DFT results

Within HSE06, rhombohedral SnGe₃Te₄ (space group R3m) is found to have a theoretical band gap of 0.2 eV.

rhombohedral BiSiTe₃ (space group R3̄) was studied in HSE06, where its theoretical band gap equals 1.3 eV. Measurements on it find a band gap of 0.25 eV (infrared absorption edge).

monoclinic BiSbCl₂ (space group C2/m) was studied in optB86b-vdW, where its theoretical band gap equals 0.4 eV.

Within r2SCAN, tetragonal SrMnSbF (space group P4/nmm) is found to have a theoretical band gap of 0.9 eV.

MgMnO₃ ilmenite was studied in r²SCAN+U, where its theoretical band gap equals 2.6 eV.

rhombohedral potassium calcium iodide (KCaI₃) (space group R3c) was studied in G0W0 with spin-orbit coupling, where its theoretical band gap equals 6.3 eV.

cubic nickel manganese oxide (NiMnO₂) (space group Fd3̄m) was studied in r²SCAN+U, where its theoretical band gap equals 2.4 eV.

Within HSE06, trigonal radium lead fluoride (RaPb₂F₆) (space group P3̄m1) is found to have a theoretical band gap of 6.1 eV.

Within HSE06, hexagonal Y₂O₂(CN₂) (space group P6₃/mmc) is found to have a theoretical band gap of 5.2 eV.

monoclinic lithium platinum phosphide (Li₂PtP₂) (space group P2₁/c) was studied in r²SCAN+rVV10, where its theoretical band gap equals 0.0 eV.

monoclinic thallium mercury bromide (Tl₂HgBr₄) (space group P2₁) was studied in HSE06, where its theoretical band gap equals 3.1 eV.

rhombohedral silver vanadium oxide (AgVO₃) (space group R3c) was studied in HSE06, where its theoretical band gap equals 2.9 eV.

monoclinic sodium gold hydride (NaAuH₃) (space group C2/m) was studied in HSE06, where its theoretical band gap equals 0.5 eV.

monoclinic TaO₂(ClO₂) (space group Cc) was studied in r²SCAN+rVV10, where its theoretical band gap equals 2.7 eV.

Within HSE06, orthorhombic Rb₄P₂₁I (space group Cmcm) is found to have a theoretical band gap of 1.9 eV.

orthorhombic Ca₃Y(BO₃)₃ (space group Amm2) was studied in HSE06, where its theoretical band gap equals 6.1 eV.